First-principles data

B20 MnSi (P2_13) by GGA-PBE -> density of states N(E) averaged over approximately E_F ± 0.2 eV 0.618 states/eV per atom, spin polarization near E_F -49.70 %, maximum site-projected spin moment 1.011 Bohr magnetons [expt.: ordered moment = 0.4 μB (B20, for Mn, approximate, helical ordered state)]
BaFe2S4 (I4/m), (100) surface, 10.9 Å film by DFT-LDA (remark: doubtful) -> mean nearest-neighbour (NN) spacing 2.232 Å, film thickness measured between the outermost atomic centers 10.28 Å, minimum distance between any two atoms 2.075 Å
trigonal Te, substitutional As impurity, 1 in 27 by PBE+D3(BJ) -> substitution energy 0.20 eV
GaAlP2 (I-42d), In substituting for Al, 1 in 8 by PET-OMat-S (machine-learned potential) -> substitution energy 0.94 eV
ordered AlP0.2As0.6Sb0.2 (Cm), (0 1 0)-oriented surface, 6.1 Å film by r²SCAN -> VBM depth below vacuum 5.46 eV
BiSbI6 (R3), 2D form, 2 layers by PBEsol+D3 -> electron affinity χ 4.07 eV
TaSnS2Se2 (Pm), 2D form, 2 layers by GGA-PBE -> density of states N(E) averaged over approximately E_F ± 0.2 eV 0.402 states/eV per atom
ordered LiMg0.5Hg0.5 (P4/mmm) by MACE-MPA-0 (machine-learned potential) (remark: doubtful: the cell and its end members may not have kept one structure) -> mixing enthalpy with respect to Pm-3m LiHg and Pm-3m LiMg -34.61 meV/atom
eta-AuSn4 (Ccce) by GGA-PBE -> density of states N(E) averaged over approximately E_F ± 0.2 eV 0.474 states/eV per atom
L12 Ag3Au by PW91 (remark: doubtful: it includes the strain energy of another functional's geometry) -> alloy formation energy referenced to the Fm-3m phases of gold and silver -45.75 meV/atom
ordered CrI2.5Br0.5, 2D form by vdW-DF2 (remark: doubtful: it includes the strain energy of another functional's geometry) -> mixing enthalpy ΔH_mix with respect to CrI3 and CrBr3 in the same 2D structure 3.203 meV/atom
rutile SnO2 (P42/mnm), neutral O vacancy, 24-atom cell by DFT-LDA -> calculated largest eigenvalue gap in the neighborhood of the Fermi level 1.072 eV, calculated highest occupied to lowest unoccupied eigenvalue gap 1.072 eV [expt.: undoped SnO2 (tetragonal, P42/mnm): band gap = 3.6 eV]
half-Heusler MgCuBi (F-43m), Sn substituting for Bi, 1 in 8 by GGA-PBE (remark: doubtful) -> substitution energy -0.10 eV
MnVO4 (Pmn2_1), (1 0 0)-oriented surface, 8.6 Å film by GGA-PBE -> γ_surf 0.56 J/m^2
Ca3Au3PSb2 (P-6) by PET-OMat-S (machine-learned potential) -> formation energy per atom -0.77 eV atom⁻¹
Sc2AlGaO6 (R3) by LAK (remark: doubtful: it includes the strain energy of another functional's geometry) -> formation energy per atom -3.27 eV atom⁻¹
ordered In0.8Ga0.2As0.2P0.2Sb0.6 (Cm) by r²SCAN+rVV10 (remark: doubtful: it includes the strain energy of another functional's geometry) -> formation energy per atom -0.24 eV atom⁻¹
LaBiO2I2 (P4mm), 2D form, 1 layer by PBE+D3(BJ) -> calculated lowest direct bandgap 2.147 eV
Sc5InAlN7 (Cm), neutral Sc vacancy (site 4 of 5), 28-atom cell by r²SCAN (remark: doubtful: the moment doesn't fit the electron count, so bands are partly filled on this k-mesh) -> net spin magnetisation per cell 2.162 Bohr magnetons, maximum site-projected spin moment 0.318 Bohr magnetons
ordered Hf0.5Ti0.5Si (P2_1/m), Zr-on-Hf substitution, under +3% of biaxial strain in the (100) plane (on the ordered crystal's own axes), 25% Zr by GGA-PBE -> unit-cell edge length a 5.072 Å, cell parameter along the b axis 3.830 Å, unit cell dimension c 6.963 Å, avg. dopant–NN distance (7 neighbors) 2.762 Å, per-atom volume change ΔV/V_0 0.299 %
ordered ZnSe0.5S0.5 (P3m1), (11-20)-oriented surface, 3.9 Å film by r²SCAN -> VBM depth below vacuum 6.39 eV
fcc Ru by PBEsol+D3(BJ)-ATM -> bulk modulus B_0 359 GPa [expt.: Ru (hcp, P63/mmc): bulk modulus = 320.8 GPa]
ordered Ta0.5Nb0.5As0.5P0.5 (Pc) by GGA-PBEsol -> calculated highest occupied to lowest unoccupied eigenvalue gap 0.000 eV
HfVS4 (P2/m) by GGA-PBE (remark: doubtful: it includes the strain energy of another functional's geometry) -> formation energy per atom -1.22 eV atom⁻¹
Li2CuGe (F-43m) by GGA-PBE -> density of states N(E) averaged over approximately E_F ± 0.2 eV 0.266 states/eV per atom, average Fermi velocity 9.172 10⁵ m/s
YB2C2 (P4/mbm), Sc-on-Y substitution, 1 in 8 by PET-OMAD-S (machine-learned potential) -> substitution energy 0.59 eV
SnGe9Si2 (P3m1), neutral Sn on the Ge site (site 5 of 9), 36-atom cell by GGA-PBEsol -> mean outward relaxation of the nearest neighbours around the defect 0.132 Å, maximum change in position of a host atom 0.133 Å
clinoenstatite-type MgGeO3 by GGA-PBE -> calculated lowest direct bandgap 2.643 eV [expt.: MgGeO3 (Pbca): optical gap = 5.68 eV (polycrystal, 295 K, diffuse reflectance)]
Co (Fm-3m), (0 0 1)-oriented surface, 8.7 Å film by RPBE -> net magnetization 1.71 Bohr magnetons per atom
B2 IrAl (Pm-3m), (1 1 0)-oriented surface, 6.3 Å film by DFT-LDA -> density of states N(E) averaged over approximately E_F ± 0.2 eV 0.535 states/eV per atom
ordered AlSe0.5S0.5 (R3m), 2D form, 2 layers by DFT-LDA (remark: doubtful) -> electron affinity χ 4.39 eV
AlN (F-43m), Cd-on-Al substitution, 1 in 16 by HSE -> calculated largest eigenvalue gap in the neighborhood of the Fermi level 3.915 eV, calculated highest occupied to lowest unoccupied eigenvalue gap 0.000 eV, net spin magnetisation per cell 1 Bohr magnetons, maximum site-projected spin moment 0.134 Bohr magnetons [expt.: undoped AlN (zincblende, F-43m): band gap = 5.34 eV]